Relaxed structures from a DFT study of interstitial Ti in Bi2Se3 (R-3m)

They can include metastable forms and reference structures, such as a clean host or a free molecule. Learned potentials proposed many of the starting structures, and made any amorphous part.

A periodic cell (Bi20Se30Ti, charge +4), relaxed in r2SCAN+rVV10:
51
Lattice="-10.3616 3.5894 0 -4.1447 -4.7858 -9.76 -6.217 -5.9823 9.76" pbc="T T T"
Bi -12.498 -2.454 -7.875
Bi -8.398 -2.285 -7.855
Se -10.389 -3.516 -6.286
Se -6.01 -3.433 -6.347
Se -12.618 0.157 -6.337
Se -14.467 -3.619 -6.243
Ti -4.144 -2.389 -4.901
Se -16.63 -4.74 -3.565
Se -8.313 -4.743 -3.565
Se -12.442 -4.721 -3.54
Se -10.304 -1.243 -3.508
Se -14.473 -0.964 -3.451
Se -6.027 -1.313 -3.438
Bi -18.698 -5.969 -2.026
Bi -10.412 -5.977 -2.03
Bi -14.557 -5.893 -2.029
Bi -6.323 -5.945 -2.038
Bi -8.299 -2.471 -1.905
Bi -12.313 -2.392 -1.937
Bi -10.256 1.126 -1.934
Bi -4.13 -2.368 -1.513
Se -12.494 -7.153 -0.135
Se -8.206 -7.098 -0.123
Se -10.364 -3.577 -0.101
Se -16.546 -7.19 -0.019
Se -8.31 0.055 0
Se -14.501 -3.564 0.08
Se -6.294 -3.627 0.102
Se -12.365 0.014 0.115
Se -4.116 0.089 0.07
Bi -10.365 -8.355 1.485
Bi -16.557 -4.669 1.881
Bi -12.537 -4.75 1.917
Bi -8.176 -4.788 2.017
Bi -1.993 -1.256 1.956
Bi -14.442 -1.163 2.007
Bi -10.304 -1.249 2.004
Bi -6.166 -1.172 2
Se -10.39 -6.176 3.437
Se -6.181 -5.983 3.539
Se -14.557 -5.9 3.477
Se -12.415 -2.417 3.519
Se -8.229 -2.398 3.545
Se -4.098 -2.325 3.529
Se -6.257 -3.621 6.207
Se -10.393 -3.521 6.219
Se -8.488 -7.297 6.331
Se -14.475 -3.621 6.263
Bi -8.365 -4.701 7.777
Bi -12.362 -4.69 7.851
Se -16.6 -2.441 9.665

A periodic cell (Bi20Se30Ti, charge +2, atomic moments summing to 1.6 μB), relaxed in r2SCAN+rVV10 with forces of up to 0.10 eV/Å left:
51
Lattice="-10.3616 3.5894 0 -4.1447 -4.7858 -9.76 -6.217 -5.9823 9.76" pbc="T T T"
Bi -12.475 -2.405 -7.847
Bi -8.372 -2.298 -7.849
Se -6.099 -3.482 -6.356
Se -14.479 -3.596 -6.259
Se -10.376 -3.53 -6.278
Se -12.505 0.114 -6.327
Ti -4.141 -2.385 -4.895
Se -16.603 -4.744 -3.55
Se -8.298 -4.754 -3.535
Se -12.438 -4.74 -3.53
Se -6.142 -1.279 -3.459
Se -10.311 -1.236 -3.506
Se -14.463 -1.055 -3.457
Bi -18.671 -5.969 -2.016
Bi -10.391 -5.963 -1.995
Bi -14.542 -5.909 -1.999
Bi -6.282 -5.935 -1.999
Bi -12.339 -2.384 -1.947
Bi -8.289 -2.437 -1.895
Bi -10.278 1.144 -1.938
Bi -4.14 -2.362 -1.637
Se -12.477 -7.155 -0.094
Se -8.225 -7.107 -0.106
Se -10.374 -3.58 -0.054
Se -16.55 -7.185 -0.015
Se -14.491 -3.564 0.036
Se -8.308 0.04 -0.009
Se -6.274 -3.623 0.082
Se -12.384 0.019 0.076
Se -4.134 0.072 0.06
Bi -10.357 -8.364 1.612
Bi -12.517 -4.756 1.923
Bi -16.569 -4.696 1.869
Bi -2.007 -1.225 1.933
Bi -8.218 -4.798 1.981
Bi -14.463 -1.178 1.972
Bi -10.32 -1.233 1.977
Bi -6.19 -1.167 1.99
Se -10.399 -6.086 3.437
Se -6.196 -5.975 3.515
Se -14.555 -5.906 3.481
Se -12.42 -2.4 3.51
Se -8.255 -2.398 3.525
Se -4.111 -2.338 3.502
Se -6.241 -3.608 6.231
Se -10.384 -3.544 6.235
Se -8.397 -7.238 6.34
Se -14.486 -3.612 6.254
Bi -12.387 -4.739 7.826
Bi -8.347 -4.717 7.803
Se -16.58 -2.428 9.674

A periodic cell (Bi20Se30Ti, charge +3, atomic moments summing to 0.9 μB), relaxed in r2SCAN+rVV10:
51
Lattice="-10.3616 3.5894 0 -4.1447 -4.7858 -9.76 -6.217 -5.9823 9.76" pbc="T T T"
Bi -12.483 -2.434 -7.857
Bi -8.385 -2.283 -7.858
Se -6.033 -3.448 -6.373
Se -12.592 0.142 -6.383
Se -10.379 -3.524 -6.282
Se -14.472 -3.61 -6.25
Ti -4.142 -2.381 -4.894
Se -16.627 -4.735 -3.568
Se -12.447 -4.729 -3.54
Se -8.315 -4.744 -3.549
Se -10.299 -1.24 -3.503
Se -6.052 -1.299 -3.399
Se -14.45 -1.006 -3.433
Bi -18.686 -5.966 -2.023
Bi -10.407 -5.966 -2.014
Bi -14.556 -5.894 -2.018
Bi -6.293 -5.932 -2.031
Bi -8.297 -2.46 -1.882
Bi -12.326 -2.389 -1.948
Bi -10.261 1.127 -1.928
Bi -4.131 -2.384 -1.533
Se -12.509 -7.14 -0.13
Se -8.212 -7.094 -0.125
Se -10.362 -3.587 -0.072
Se -16.552 -7.181 -0.013
Se -8.308 0.042 -0.01
Se -14.499 -3.554 0.05
Se -6.287 -3.635 0.101
Se -12.352 0.001 0.109
Se -4.127 0.086 0.07
Bi -10.368 -8.344 1.508
Bi -12.531 -4.754 1.925
Bi -16.558 -4.68 1.86
Bi -1.994 -1.243 1.941
Bi -8.205 -4.796 2.009
Bi -14.454 -1.176 1.991
Bi -10.302 -1.248 1.994
Bi -6.178 -1.177 1.998
Se -10.409 -6.135 3.412
Se -6.185 -5.987 3.527
Se -14.56 -5.903 3.48
Se -12.411 -2.411 3.516
Se -8.235 -2.405 3.547
Se -4.101 -2.328 3.516
Se -6.252 -3.616 6.219
Se -10.391 -3.532 6.228
Se -14.482 -3.617 6.256
Se -8.464 -7.28 6.351
Bi -12.38 -4.707 7.835
Bi -8.358 -4.704 7.794
Se -16.589 -2.439 9.666

A periodic cell (Bi20Se30Ti, charge +4), relaxed in r2SCAN+rVV10 with forces of up to 0.11 eV/Å left:
51
Lattice="-10.3616 3.5894 0 -4.1447 -4.7858 -9.76 -6.217 -5.9823 9.76" pbc="T T T"
Bi -12.403 -2.429 -8.29
Bi -8.303 -2.315 -7.867
Se -14.308 -3.46 -6.375
Se -10.533 -3.489 -6.362
Se -6.264 -3.537 -6.291
Se -12.474 -0.22 -6.348
Ti -12.547 -2.252 -4.91
Se -16.6 -4.769 -3.568
Se -8.23 -4.865 -3.519
Se -12.403 -4.591 -3.489
Se -14.341 -1.332 -3.453
Se -10.568 -1.349 -3.462
Se -6.174 -1.254 -3.512
Bi -14.58 -5.954 -2.084
Bi -18.699 -6.009 -2.037
Bi -10.274 -6.007 -1.981
Bi -10.432 1.256 -2.005
Bi -6.269 -6.091 -1.88
Bi -8.161 -2.499 -1.95
Bi -4.08 -2.293 -1.898
Bi -12.382 -2.418 -1.544
Se -8.296 -7.194 -0.119
Se -16.493 -7.137 -0.134
Se -8.3 -0.08 -0.114
Se -6.248 -3.573 -0.034
Se -4.116 -0.038 -0.044
Se -12.398 0.057 0.05
Se -12.419 -7.18 0.061
Se -14.575 -3.662 0.093
Se -10.29 -3.603 0.088
Bi -10.514 -8.351 1.869
Bi -10.278 -1.282 1.936
Bi -6.272 -1.26 1.895
Bi -2.159 -1.111 1.887
Bi -8.221 -4.865 1.99
Bi -16.432 -4.785 1.968
Bi -12.361 -4.782 1.994
Bi -14.439 -1.181 1.981
Se -14.473 -6 3.525
Se -10.34 -6.039 3.497
Se -6.146 -6.008 3.523
Se -8.248 -2.451 3.501
Se -12.388 -2.347 3.512
Se -4.153 -2.344 3.46
Se -8.323 -7.14 6.208
Se -14.544 -3.643 6.187
Se -10.4 -3.567 6.17
Se -6.221 -3.559 6.196
Bi -12.465 -4.782 7.711
Bi -8.324 -4.724 7.719
Se -6.271 -5.987 9.605

A periodic cell (Bi20Se30Ti, charge +3, atomic moments summing to 0.9 μB), relaxed in r2SCAN+rVV10 with forces of up to 0.16 eV/Å left:
51
Lattice="-10.3616 3.5894 0 -4.1447 -4.7858 -9.76 -6.217 -5.9823 9.76" pbc="T T T"
Bi -12.389 -2.414 -7.771
Bi -8.362 -2.428 -7.821
Se -12.284 0.151 -6.32
Se -10.359 -3.597 -6.214
Se -14.503 -3.516 -6.205
Se -6.253 -3.518 -6.245
Se -16.639 -4.791 -3.494
Se -12.506 -4.728 -3.514
Se -8.322 -4.725 -3.49
Se -6.192 -1.226 -3.456
Se -14.552 -1.149 -3.503
Se -10.344 -1.011 -3.408
Bi -6.285 -5.954 -1.964
Bi -14.573 -5.944 -1.973
Bi -10.433 -5.88 -1.971
Bi -12.538 -2.33 -1.979
Bi -18.748 -5.876 -1.916
Bi -8.225 -2.374 -1.907
Bi -4.177 -2.439 -1.86
Bi -10.411 1.217 -1.488
Se -8.366 -7.144 -0.082
Se -14.453 -3.495 -0.075
Se -16.621 -7.207 -0.041
Se -12.427 -7.175 0.032
Se -6.251 -3.563 -0.04
Se -4.202 0.055 0.026
Se -10.372 -10.682 0.094
Se -10.373 -3.553 0.1
Se -12.524 -0.028 0.132
Se -8.259 0.018 0.137
Bi -16.585 -4.748 1.578
Bi -12.447 -4.667 1.911
Bi -10.473 -8.261 1.951
Bi -8.398 -4.736 1.971
Bi -14.468 -1.204 2.047
Bi -10.347 -1.154 2.027
Bi -6.199 -1.227 2.024
Bi -2.068 -1.168 2.037
Se -14.657 -5.867 3.422
Se -6.27 -6.095 3.463
Se -10.434 -5.895 3.513
Se -12.442 -2.376 3.566
Se -8.302 -2.392 3.552
Se -4.128 -2.388 3.574
Ti -16.567 -4.771 4.927
Se -10.377 -3.593 6.308
Se -6.272 -3.512 6.275
Se -8.177 -7.246 6.407
Se -14.701 -3.676 6.374
Bi -12.377 -4.839 7.872
Bi -8.267 -4.691 7.877

A periodic cell (Bi38Se57Ti, charge +4), relaxed in r2SCAN+rVV10:
96
Lattice="-4.1447 9.5717 -9.76 -14.5063 3.5894 0 -4.1447 11.9646 9.76" pbc="T T T"
Bi -12.435 11.913 -7.813
Bi -16.59 11.959 -7.816
Bi -6.176 8.39 -7.724
Bi -8.27 11.979 -7.73
Se -14.514 10.764 -6.258
Se -12.432 14.316 -6.278
Se -16.552 14.365 -6.283
Se -8.321 14.407 -6.256
Se -4.111 7.162 -6.216
Se -10.358 10.785 -6.209
Se -6.172 10.798 -6.221
Se -8.284 9.569 -3.55
Se -10.391 5.958 -3.531
Se -6.204 5.972 -3.542
Se -16.555 9.583 -3.492
Se -12.452 9.595 -3.532
Se -4.112 9.555 -3.54
Se -14.531 13.21 -3.497
Se -10.355 13.217 -3.514
Se -6.199 13.178 -3.548
Se -8.242 16.738 -3.474
Se -16.56 16.755 -3.506
Se -12.428 16.966 -3.424
Bi -8.293 4.777 -2.021
Bi -10.386 8.364 -2.027
Bi -6.217 8.356 -2.02
Bi -16.606 11.962 -1.956
Bi -12.442 12.001 -2.001
Bi -8.289 11.972 -2.026
Bi -18.669 15.542 -2.011
Bi -12.447 4.782 -1.912
Bi -4.129 4.841 -1.939
Bi -14.48 8.382 -1.934
Bi -10.232 15.548 -1.868
Bi -6.183 15.53 -1.935
Bi -14.573 15.571 -1.934
Bi -16.588 19.098 -1.881
Bi -8.199 19.094 -1.875
Bi -12.397 19.155 -1.47
Se -8.28 7.116 -0.088
Se -10.403 10.804 -0.083
Se -6.162 10.809 -0.073
Se -10.342 3.626 0.043
Se -6.208 3.59 0.003
Se -2.077 3.557 -0.035
Se -12.402 7.191 0.003
Se -4.15 7.21 0.006
Se -14.461 10.762 0.042
Se -16.581 14.386 0.009
Se -8.295 14.365 -0.035
Se -18.63 17.92 0.012
Se -20.751 21.544 -0.029
Se -16.556 21.508 0.006
Se -8.305 21.526 0.004
Se -12.407 14.352 0.052
Se -14.543 17.908 0.087
Se -10.301 17.914 0.096
Se -12.426 21.602 0.097
Bi -8.305 9.569 1.477
Bi -10.343 5.888 1.881
Bi -6.268 5.909 1.903
Bi -14.48 5.988 1.919
Bi -16.609 9.608 1.942
Bi -12.509 9.623 1.883
Bi -4.107 9.621 1.891
Bi -10.468 13.164 1.889
Bi -6.125 13.145 1.952
Bi -14.514 13.189 1.952
Bi -12.412 16.745 2.038
Bi -8.261 16.719 2.014
Bi -16.54 16.769 2.026
Bi -18.608 20.346 1.968
Bi -14.488 20.363 2.033
Se -6.383 8.471 3.433
Se -8.275 11.743 3.44
Se -14.504 8.401 3.467
Se -10.145 8.495 3.455
Se -16.612 11.979 3.486
Se -12.462 11.974 3.491
Se -18.646 15.549 3.522
Se -10.347 15.501 3.528
Se -6.173 15.509 3.512
Se -14.504 15.541 3.562
Se -16.592 19.167 3.554
Se -12.42 19.151 3.562
Ti -8.278 9.554 4.878
Se -6.416 10.646 6.319
Se -10.177 10.669 6.339
Se -14.452 10.755 6.285
Se -16.564 14.333 6.302
Se -12.389 14.309 6.267
Se -8.276 14.402 6.285
Se -18.662 17.943 6.29
Bi -14.461 13.124 7.83
Bi -10.295 13.232 7.861
Bi -6.221 13.255 7.886

A periodic cell (Bi38Se57Ti, charge +2, atomic moments summing to 1.6 μB), relaxed in r2SCAN+rVV10:
96
Lattice="-4.1447 9.5717 -9.76 -14.5063 3.5894 0 -4.1447 11.9646 9.76" pbc="T T T"
Se -4.16 9.562 -9.747
Bi -6.199 8.378 -7.755
Bi -12.441 11.932 -7.815
Bi -16.59 11.957 -7.814
Bi -8.285 11.98 -7.758
Se -14.515 10.759 -6.257
Se -12.442 14.338 -6.266
Se -16.569 14.363 -6.276
Se -8.311 14.395 -6.253
Se -4.128 7.162 -6.232
Se -10.368 10.778 -6.226
Se -6.197 10.785 -6.235
Se -10.385 5.961 -3.509
Se -6.214 5.968 -3.517
Se -16.572 9.577 -3.486
Se -12.454 9.584 -3.511
Se -8.295 9.57 -3.527
Se -4.128 9.563 -3.524
Se -14.529 13.197 -3.498
Se -10.369 13.2 -3.506
Se -6.212 13.176 -3.524
Se -8.261 16.744 -3.477
Se -16.568 16.761 -3.506
Se -12.436 16.848 -3.442
Bi -8.296 4.767 -1.985
Bi -10.383 8.369 -1.989
Bi -6.219 8.367 -1.989
Bi -12.451 11.995 -1.976
Bi -8.294 11.973 -1.99
Bi -18.66 15.551 -1.984
Bi -12.445 4.777 -1.913
Bi -4.141 4.815 -1.928
Bi -14.498 8.379 -1.928
Bi -16.596 11.968 -1.945
Bi -6.202 15.538 -1.925
Bi -14.553 15.573 -1.927
Bi -10.289 15.557 -1.898
Bi -16.598 19.104 -1.884
Bi -8.238 19.101 -1.876
Bi -12.415 19.157 -1.613
Se -8.288 7.133 -0.058
Se -10.394 10.79 -0.056
Se -6.194 10.791 -0.059
Se -10.354 3.604 0.027
Se -6.218 3.589 0.01
Se -2.083 3.573 -0.009
Se -12.421 7.185 0.004
Se -4.16 7.195 0
Se -14.495 10.771 0.015
Se -16.592 14.379 0.004
Se -12.426 14.357 0.024
Se -8.3 14.356 -0.011
Se -18.643 17.922 0.012
Se -20.737 21.53 0
Se -16.567 21.518 0.017
Se -14.533 17.921 0.074
Se -10.334 17.922 0.07
Se -12.437 21.58 0.075
Bi -8.312 9.555 1.628
Bi -10.352 5.921 1.901
Bi -6.258 5.938 1.924
Bi -14.498 5.988 1.929
Bi -16.603 9.595 1.937
Bi -12.488 9.611 1.894
Bi -4.131 9.609 1.902
Bi -6.174 13.137 1.941
Bi -14.525 13.175 1.938
Bi -10.436 13.155 1.913
Bi -16.573 16.75 1.998
Bi -12.432 16.738 2.003
Bi -8.277 16.717 1.99
Bi -18.636 20.333 1.962
Bi -14.507 20.347 2.003
Se -10.293 8.431 3.432
Se -6.284 8.422 3.443
Se -14.51 8.395 3.476
Se -8.292 11.865 3.458
Se -16.607 11.975 3.486
Se -12.465 11.969 3.491
Se -18.665 15.542 3.522
Se -14.514 15.537 3.538
Se -10.358 15.511 3.521
Se -6.199 15.514 3.512
Se -16.597 19.148 3.539
Se -12.432 19.14 3.542
Ti -8.295 9.574 4.895
Se -10.305 10.725 6.338
Se -6.286 10.712 6.345
Se -14.48 10.758 6.289
Se -16.578 14.334 6.301
Se -12.415 14.318 6.27
Se -8.286 14.375 6.284
Se -18.664 17.938 6.293
Bi -14.485 13.136 7.838
Bi -10.325 13.206 7.857
Bi -6.23 13.219 7.876

A periodic cell (Bi38Se57Ti, charge +3, atomic moments summing to 0.9 μB), relaxed in r2SCAN+rVV10:
96
Lattice="-4.1447 9.5717 -9.76 -14.5063 3.5894 0 -4.1447 11.9646 9.76" pbc="T T T"
Bi -12.439 11.924 -7.822
Bi -16.594 11.96 -7.82
Bi -6.19 8.387 -7.741
Bi -8.284 11.984 -7.749
Se -14.519 10.762 -6.267
Se -12.44 14.329 -6.281
Se -16.557 14.371 -6.289
Se -8.317 14.408 -6.259
Se -4.121 7.161 -6.229
Se -10.367 10.786 -6.219
Se -6.185 10.799 -6.234
Se -6.205 13.185 -3.55
Se -10.394 5.956 -3.525
Se -6.212 5.969 -3.541
Se -16.565 9.583 -3.493
Se -12.458 9.594 -3.53
Se -8.291 9.574 -3.547
Se -4.117 9.561 -3.545
Se -14.535 13.212 -3.505
Se -10.366 13.214 -3.522
Se -8.254 16.743 -3.478
Se -16.553 16.771 -3.522
Se -12.427 16.909 -3.404
Bi -8.295 4.772 -2.011
Bi -10.389 8.367 -2.018
Bi -6.217 8.363 -2.019
Bi -16.605 11.972 -1.958
Bi -12.451 12.006 -1.999
Bi -8.293 11.981 -2.021
Bi -18.656 15.557 -2.017
Bi -12.453 4.781 -1.916
Bi -4.139 4.832 -1.939
Bi -14.49 8.384 -1.939
Bi -6.193 15.532 -1.933
Bi -14.565 15.579 -1.93
Bi -10.267 15.552 -1.89
Bi -16.586 19.105 -1.891
Bi -8.223 19.092 -1.877
Bi -12.43 19.137 -1.505
Se -8.285 7.125 -0.091
Se -10.405 10.805 -0.088
Se -6.162 10.811 -0.099
Se -10.351 3.622 0.033
Se -6.217 3.591 -0.001
Se -2.084 3.563 -0.033
Se -12.412 7.192 -0.005
Se -4.156 7.204 -0.007
Se -14.475 10.765 0.025
Se -16.595 14.387 -0.002
Se -12.426 14.361 0.028
Se -8.296 14.359 -0.027
Se -18.636 17.922 0.002
Se -20.754 21.543 -0.023
Se -16.567 21.515 0.007
Se -8.311 21.528 0.006
Se -14.562 17.908 0.099
Se -10.318 17.914 0.089
Se -12.438 21.595 0.091
Bi -8.293 9.582 1.509
Bi -10.342 5.904 1.876
Bi -6.264 5.928 1.909
Bi -14.488 5.991 1.916
Bi -16.612 9.609 1.934
Bi -12.5 9.628 1.878
Bi -4.136 9.616 1.89
Bi -6.159 13.138 1.931
Bi -14.529 13.188 1.933
Bi -10.454 13.165 1.891
Bi -12.43 16.738 2.022
Bi -8.271 16.714 1.999
Bi -16.574 16.753 2.016
Bi -18.625 20.337 1.959
Bi -14.506 20.357 2.019
Se -6.35 8.445 3.404
Se -10.178 8.486 3.425
Se -8.294 11.807 3.407
Se -14.506 8.406 3.46
Se -16.618 11.979 3.477
Se -12.469 11.976 3.479
Se -18.676 15.537 3.522
Se -14.519 15.535 3.549
Se -10.357 15.505 3.523
Se -6.188 15.507 3.505
Se -12.433 19.146 3.548
Se -16.606 19.158 3.545
Ti -8.286 9.569 4.884
Se -6.399 10.661 6.338
Se -14.467 10.759 6.282
Se -16.579 14.332 6.3
Se -12.406 14.312 6.26
Se -8.283 14.391 6.28
Se -18.672 17.939 6.289
Se -10.227 10.701 6.356
Bi -14.474 13.128 7.827
Bi -10.314 13.219 7.851
Bi -6.236 13.245 7.884

A periodic cell (Bi38Se57Ti, charge +4), relaxed in r2SCAN+rVV10:
96
Lattice="-4.1447 9.5717 -9.76 -14.5063 3.5894 0 -4.1447 11.9646 9.76" pbc="T T T"
Bi -8.277 11.857 -7.88
Bi -12.416 11.956 -7.863
Bi -16.564 11.968 -7.752
Se -6.206 10.713 -6.302
Se -14.461 10.789 -6.251
Se -10.34 10.759 -6.309
Se -16.599 14.399 -6.28
Se -12.441 14.365 -6.326
Se -4.134 7.174 -6.241
Se -10.336 5.985 -3.463
Se -6.244 5.99 -3.515
Se -12.398 9.542 -3.516
Se -16.582 9.565 -3.525
Se -8.329 9.606 -3.481
Se -4.147 9.615 -3.499
Se -14.496 13.167 -3.518
Se -10.36 13.158 -3.484
Se -16.535 16.726 -3.461
Se -6.216 13.383 -3.393
Se -8.098 16.633 -3.38
Se -12.401 16.736 -3.438
Se -18.862 20.201 -3.437
Bi -4.17 4.769 -2.018
Bi -14.502 8.355 -2.012
Bi -6.227 8.399 -1.997
Bi -12.453 11.93 -1.997
Bi -16.586 11.97 -2.007
Bi -12.408 4.834 -1.923
Bi -8.258 4.777 -1.921
Bi -10.373 8.368 -1.928
Bi -8.35 11.978 -1.944
Bi -18.548 15.55 -1.889
Bi -14.495 15.52 -1.92
Bi -10.403 15.498 -1.869
Bi -16.477 19.085 -1.872
Bi -12.386 19.108 -1.906
Bi -8.213 19.23 -1.859
Bi -6.155 15.53 -1.459
Se -2.068 3.504 -0.098
Se -4.203 7.201 -0.094
Se -14.464 10.8 -0.058
Se -10.366 3.534 -0.043
Se -6.184 3.588 0.003
Se -12.45 7.196 -0.002
Se -8.238 7.154 0.033
Se -10.381 10.787 0.003
Se -6.19 10.751 0.041
Se -12.411 14.314 0.013
Se -16.601 14.354 -0.027
Se -14.549 17.946 -0.032
Se -10.337 17.903 0.006
Se -16.599 21.511 -0.001
Se -8.283 21.52 -0.005
Se -12.408 21.565 0.047
Se -8.326 14.302 0.072
Se -18.583 17.896 0.103
Se -20.708 21.594 0.102
Bi -16.601 9.518 1.465
Bi -14.556 5.925 1.919
Bi -10.397 5.992 1.908
Bi -6.287 6.013 1.888
Bi -12.425 9.599 1.901
Bi -8.327 9.571 1.924
Bi -4.275 9.569 1.855
Bi -14.409 13.157 1.914
Bi -14.521 20.319 1.928
Bi -10.357 20.282 1.933
Bi -6.207 13.137 2.024
Bi -10.326 13.15 2.004
Bi -16.553 16.698 2.007
Bi -8.273 16.75 2.011
Bi -12.39 16.755 1.956
Bi -18.613 20.342 2.022
Se -3.932 4.89 3.441
Se -14.701 8.463 3.394
Se -16.57 11.715 3.399
Se -10.396 8.361 3.454
Se -6.256 8.379 3.453
Se -8.292 11.925 3.53
Se -12.441 11.955 3.49
Se -18.642 15.483 3.496
Se -14.451 15.497 3.484
Se -6.2 15.545 3.532
Se -10.38 15.559 3.521
Se -16.539 19.113 3.518
Se -12.434 19.13 3.477
Ti -2.148 6.088 4.887
Se -18.64 17.931 6.245
Se -10.341 10.735 6.332
Se -6.176 10.701 6.296
Se -12.441 14.338 6.315
Se -8.321 14.318 6.252
Se -16.577 14.392 6.313
Bi -6.213 13.133 7.742
Bi -10.36 13.149 7.864
Bi -14.507 13.228 7.876

A periodic cell (Bi20Se30Ti, charge +4), relaxed in r2SCAN+rVV10:
51
Lattice="-10.3616 3.5894 0 -4.1447 -4.7858 -9.76 -6.217 -5.9823 9.76" pbc="T T T"
Bi -12.414 -2.578 -7.915
Bi -8.309 -2.421 -7.818
Se -14.466 -3.572 -6.26
Se -10.358 -3.597 -6.258
Se -6.19 -3.546 -6.297
Se -12.434 0.12 -6.26
Se -16.615 -4.804 -3.563
Se -12.446 -4.777 -3.553
Se -8.276 -4.8 -3.574
Se -14.528 -1.193 -3.514
Se -10.331 -1.194 -3.524
Se -6.222 -1.225 -3.496
Bi -14.545 -5.952 -2.052
Bi -18.674 -5.973 -1.961
Bi -10.382 -5.956 -1.988
Bi -6.278 -6.005 -2.037
Bi -8.307 -2.463 -2.013
Bi -12.444 -2.372 -2.041
Bi -4.33 -2.475 -1.813
Bi -10.128 1.095 -1.849
Se -8.291 -7.171 -0.061
Se -16.579 -7.185 -0.033
Se -12.438 -7.128 -0.014
Se -14.433 -3.606 0.048
Se -10.363 -3.554 0.002
Se -6.233 -3.616 0.001
Se -4.15 -0.017 0.005
Se -10.363 3.577 -0.005
Se -12.5 -0.041 0.075
Se -8.248 0.006 0.074
Bi -10.464 -8.444 1.712
Bi -16.518 -4.864 1.702
Bi -8.346 -4.671 1.758
Bi -12.589 -4.667 1.868
Bi -14.341 -1.068 1.873
Bi -10.338 -1.215 2.018
Bi -6.128 -1.228 2.024
Bi -2.032 -1.167 1.963
Se -14.538 -5.952 3.43
Se -6.357 -6.052 3.505
Se -10.234 -6.046 3.517
Se -12.463 -2.381 3.515
Se -8.27 -2.417 3.5
Se -4.078 -2.382 3.544
Ti -8.28 -7.196 4.3
Se -10.348 -3.589 6.24
Se -14.507 -3.649 6.278
Se -6.255 -3.573 6.27
Se -8.274 -7.202 6.657
Bi -12.35 -4.806 7.803
Bi -8.304 -4.581 7.947

A periodic cell (Bi38Se57Ti, charge +4), relaxed in r2SCAN+rVV10:
96
Lattice="-4.1447 9.5717 -9.76 -14.5063 3.5894 0 -4.1447 11.9646 9.76" pbc="T T T"
Se -18.64 13.165 -9.726
Bi -6.199 8.381 -7.809
Bi -12.477 11.924 -7.825
Bi -8.264 11.932 -7.775
Bi -16.578 11.97 -7.808
Se -4.132 7.184 -6.268
Se -14.506 10.753 -6.26
Se -6.188 10.767 -6.259
Se -12.434 14.333 -6.322
Se -8.304 14.346 -6.3
Se -16.571 14.357 -6.273
Se -10.361 10.794 -6.247
Se -10.381 5.968 -3.489
Se -6.239 5.975 -3.524
Se -16.573 9.578 -3.504
Se -12.442 9.596 -3.498
Se -8.314 9.58 -3.512
Se -4.148 9.572 -3.515
Se -14.512 13.169 -3.517
Se -10.389 13.198 -3.496
Se -6.223 13.157 -3.523
Se -16.562 16.765 -3.509
Se -12.47 16.785 -3.452
Se -8.269 16.777 -3.448
Bi -8.303 4.774 -1.982
Bi -4.153 4.817 -2.009
Bi -10.375 8.368 -1.973
Bi -6.231 8.388 -2.001
Bi -16.583 11.951 -1.969
Bi -12.444 11.979 -1.974
Bi -8.307 11.975 -1.994
Bi -18.683 15.538 -1.984
Bi -14.563 15.542 -2.025
Bi -6.2 15.532 -1.978
Bi -10.357 15.594 -1.957
Bi -16.632 19.181 -1.961
Bi -12.427 4.793 -1.892
Bi -14.477 8.426 -1.917
Bi -12.569 19.061 -1.741
Bi -8.083 19.067 -1.739
Se -6.226 10.776 -0.075
Se -10.352 3.573 -0.006
Se -2.08 3.636 0.01
Se -12.438 7.19 -0.006
Se -8.299 7.177 -0.031
Se -4.145 7.177 -0.031
Se -14.526 10.797 -0.006
Se -10.378 10.778 -0.029
Se -16.584 14.369 -0.008
Se -8.305 14.38 -0.028
Se -18.643 17.94 -0.005
Se -10.394 17.943 0.028
Se -20.684 21.505 0.014
Se -16.563 21.526 0.002
Se -12.448 21.53 0.031
Se -6.21 3.643 0.052
Se -12.393 14.354 0.065
Se -14.575 17.903 0.08
Bi -4.081 9.506 1.647
Bi -8.435 9.491 1.689
Bi -6.241 13.297 1.674
Bi -6.24 5.777 1.819
Bi -10.548 13.241 1.812
Bi -14.494 5.983 1.949
Bi -10.394 5.956 1.903
Bi -12.492 9.568 1.906
Bi -14.544 13.156 1.943
Bi -16.437 16.822 1.903
Bi -16.576 9.597 1.965
Bi -12.391 16.794 2.019
Bi -8.302 16.773 1.953
Bi -18.604 20.329 1.976
Bi -14.473 20.409 1.991
Se -10.368 8.378 3.401
Se -16.634 11.984 3.443
Se -6.219 15.535 3.425
Se -14.51 8.387 3.488
Se -6.231 8.527 3.456
Se -8.155 11.878 3.464
Se -12.455 11.984 3.451
Se -18.792 15.482 3.455
Se -10.356 15.54 3.49
Se -14.514 15.563 3.498
Se -16.553 19.138 3.507
Se -12.418 19.182 3.524
Ti -6.216 10.763 4.285
Se -14.5 10.78 6.26
Se -10.355 10.771 6.321
Se -16.576 14.339 6.338
Se -12.408 14.347 6.277
Se -8.263 14.359 6.32
Se -18.669 17.967 6.34
Se -6.264 10.745 6.646
Bi -10.336 13.125 7.834
Bi -14.446 13.184 7.847
Bi -6.183 13.384 8.023
